Simulation summary

## Hg3Zn2Se2Te3 (11-20) surface (R3m, #160), 4.5 Å slab
PBE results
E_vac − E_VBM: 5.36 eV

## chalcopyrite CuInS2 (110) surface (I-42d, #122), 5.9 Å slab
PET-MAD-S 1.6+D3(BJ) (machine-learned potential) results
surface energy γ: 0.68 J/m^2

## InGaSSe (Cm, #8), nanosheet, 1-layer
PBE+D3(BJ) results
remark: doubtful
electron affinity (EA): 4.15 eV

## gamma-NaFeO2, neutral Li(i) defect, supercell of 32 atoms
PBEsol results
remark: doubtful
cell spin magnetic moment: 0.359 μB
maximum site-projected spin moment: 3.467 μB

## Al2S3 (R-3c, #167), neutral S(Al) defect, supercell of 30 atoms
r2SCAN0 results
remark: doubtful
computed largest Eg near the Fermi energy: 2.014 eV
lab value: undoped Al2S3 (wurtzite): band gap = 4.1 eV (298 K)

## Cd3SeS2 (Cmc21), (110) surface, 18.8 Å film
PBEsol results
electron affinity (EA): 4.61 eV

## Mg3ZnCd2S3Se3 (P31m, #157)
PBEsol results
mass density: 3.961 g/cm^3
average nearest-neighbor distance: 2.443 Å
unit-cell parameter a: 7.125 Å
lattice constant c: 6.638 Å
mean bond length at the Zn site for 4-fold coordination: 2.400 Å
mean bond length at the Cd site for 4-fold coordination: 2.589 Å

## PbCl2-type BaF2 (001) surface, 12.0 Å slab
PBE results
computed Eg: 5.88 eV
lab value: bulk BaF2 (Fm-3m): band gap = 10.5 eV

## Ge3N4 (I-43d, #220), Bi(Ge) defect, 1 out of 12
PET-OMat-S (machine-learned potential) results
ΔE_sub: 3.83 eV

## GaB5Sb2As4 (Cm, #8)
r2SCAN results
electron band mass: 0.35 m₀

## KO3Cl phase II (R3m)
PBE0@PBE results
computed largest Eg near the Fermi energy: 7.512 eV
computed occupied-unoccupied gap: 7.512 eV
lab value: KO3Cl (P21/m): band gap = 8.0 eV (reflection and photoemission yield spectra)

## alpha-Ga2O3 (R-3c, #167)
PBEsol results
cell volume per atom: 9.7 A^3/atom
lab value: Ga2O3 (C2/m): volume = 10.44 Å³/atom (273 K, diffraction)

## MoVTe4 (P-6m2, #187), Sb(Te) defect (next to 3 Mo), 25% Sb-doped
LDA results
N(E) within ~0.4 eV of EF: 0.799 states/eV per atom
degree of spin polarisation around EF: -6.10 %
cell spin magnetic moment: 0.523 μB
maximum site-projected spin moment: 0.504 μB

## Pt2O2SeS (Pm, #6)
vdW-DF-cx results
cell volume per atom: 14.4 A^3/atom

## Rb3AuO2 (R-3c, #167), neutral V(Rb) defect, 24-atom cell, chemical potentials of the pure elements
MACE-MPA-0 (machine-learned potential) results
defect formation enthalpy ΔHf: 0.87 eV

## Ta2Si (I4/mcm, #140), neutral Si(Ta) defect, supercell of 24 atoms
LAK results
N(E) within ~0.4 eV of EF: 0.504 states/eV per atom